{"formula": "CdGeAsSb", "sg": "Cc, monoclinic", "case": "(100) biaxial strain, ε = +1%", "xc": "PBE0-1/3", "volume [Å³ per atom]": 28.2}
{"formula": "Na4AuIBrCl", "sg": "P2/m", "xc": "DFT-r2SCAN", "volume [Å³ per atom]": 27.1}
{"formula": "B19 RhMo", "sg": "Pmma, orthorhombic", "xc": "BEEF-vdW", "volume [Å³ per atom]": 14.9}
{"formula": "AlZr2Hf", "sg": "P4/mmm, tetragonal", "xc": "optPBE-vdW", "volume [Å³ per atom]": 20.9}
{"formula": "PbBe3S3Se", "sg": "P3m1, trigonal", "xc": "SevenNet-0+D3(BJ) (machine-learned potential)", "volume [Å³ per atom]": 17.8}
{"formula": "InCu3Pd2", "sg": "P-62m, hexagonal", "xc": "PET-MAD-S 1.6 (machine-learned potential)", "volume [Å³ per atom]": 14.4}
{"formula": "InScAlN3", "sg": "P2/m, monoclinic", "xc": "DFT-PBEsol", "volume [Å³ per atom]": 10.8}
{"formula": "TiCu2Al", "sg": "P4/mmm", "xc": "DFT-PBEsol", "volume [Å³ per atom]": 13.5, "lab value": "TiCu2Al (Fm-3m): volume = 13.66 Å³/atom (diffraction)"}
{"formula": "CuAu-ordered CuAlSe2", "sg": "P-4m2", "xc": "PET-MAD-S 1.6+D3(BJ) (machine-learned potential)", "volume [Å³ per atom]": 21.2, "lab value": "CuAlSe2 (I-42d): volume = 21.54 Å³/atom (diffraction)"}
{"formula": "GaRhLa2", "sg": "Amm2, orthorhombic", "xc": "DFT-PBEsol", "volume [Å³ per atom]": 24.4}
{"formula": "NaMg3ZnPAs2", "sg": "Pmm2", "xc": "DFT-r2SCAN", "volume [Å³ per atom]": 22.7}
{"formula": "AgVZr", "sg": "P4/nmm, tetragonal", "xc": "AM05", "volume [Å³ per atom]": 17.2}
{"formula": "Cu2SiSe3", "sg": "Imm2", "case": "at 1 GPa", "xc": "HSEsol", "volume [Å³ per atom]": 20.0}
{"formula": "zinc-blende CdS", "sg": "F-43m", "xc": "vdW-DF-cx", "volume [Å³ per atom]": 25.0, "lab value": "volume = 24.81 Å³/atom (diffraction)"}
{"formula": "AlIn3As3N", "sg": "R3m, rhombohedral", "xc": "PET-MAD-S 1.6 (machine-learned potential)", "volume [Å³ per atom]": 23.4}
{"formula": "Al6CuAg", "sg": "Fm-3m, cubic", "xc": "TM", "volume [Å³ per atom]": 15.4}
{"formula": "SnCd3SSe3", "sg": "R3m", "xc": "PBEsol+D3(BJ)", "volume [Å³ per atom]": 21.8}
{"formula": "Al5Ge", "sg": "Cmmm, orthorhombic", "xc": "DFT-PBEsol", "volume [Å³ per atom]": 16.5}
{"formula": "CO2", "sg": "P42/mnm", "case": "at 2 GPa", "xc": "DFT (LDA)", "volume [Å³ per atom]": 11.2, "lab value": "CO2 (Pa-3) at ambient pressure: volume = 14.82 Å³/atom (150 K, diffraction)"}
{"formula": "GeSi2", "sg": "P-3m1, trigonal", "xc": "GFN1-xTB (tight binding)", "volume [Å³ per atom]": 22.8}
{"formula": "CsBrF2", "sg": "Pnnm, orthorhombic", "xc": "DFT-r2SCAN", "volume [Å³ per atom]": 27.8}
{"formula": "YLu2F3Br6", "sg": "C2/m", "xc": "HSE06+D3(BJ)", "volume [Å³ per atom]": 27.0}
{"formula": "Sn4AuCo", "sg": "P4/mmm, tetragonal", "xc": "DFT-r2SCAN", "volume [Å³ per atom]": 22.1}
{"formula": "CaLi2In", "sg": "Fm-3m", "xc": "DFT-r2SCAN", "volume [Å³ per atom]": 22.1}
{"formula": "Sr2SeTe", "sg": "R3m", "xc": "SevenNet-l3i5 (machine-learned potential)", "volume [Å³ per atom]": 34.8}
{"formula": "PtNiF6", "sg": "R-3, rhombohedral", "xc": "DFT-PBEsol", "volume [Å³ per atom]": 11.9, "lab value": "volume = 12.00 Å³/atom (diffraction)"}
{"formula": "AgAu", "sg": "Pmma", "xc": "DFT-PBEsol", "volume [Å³ per atom]": 16.8}
{"formula": "NaLuS2", "sg": "R-3m", "xc": "vdW-DF-C09", "volume [Å³ per atom]": 21.2, "lab value": "volume = 21.69 Å³/atom (300 K, diffraction)"}
{"formula": "In4As3P", "sg": "Cm, monoclinic", "xc": "DFT-PBEsol", "volume [Å³ per atom]": 27.5}
{"formula": "cupric molybdate-III", "case": "(010) biaxial strain, ε = -1.5%", "xc": "PET-OMat-S (machine-learned potential)", "remark": "not the ground state", "volume [Å³ per atom]": 11.5, "lab value": "unstrained CuMoO4 (P-1): volume = 11.13 Å³/atom (diffraction)"}
{"formula": "D022 TaAl3", "sg": "I4/mmm", "case": "+1% biaxial strain in the (001) plane", "xc": "EAM (force field)", "volume [Å³ per atom]": 16.9, "lab value": "unstrained TaAl3 (I4/mmm): volume = 15.75 Å³/atom (293 K, diffraction)"}
{"formula": "Hf4CB3", "sg": "P4/mmm", "xc": "DFT (LDA)", "volume [Å³ per atom]": 13.1}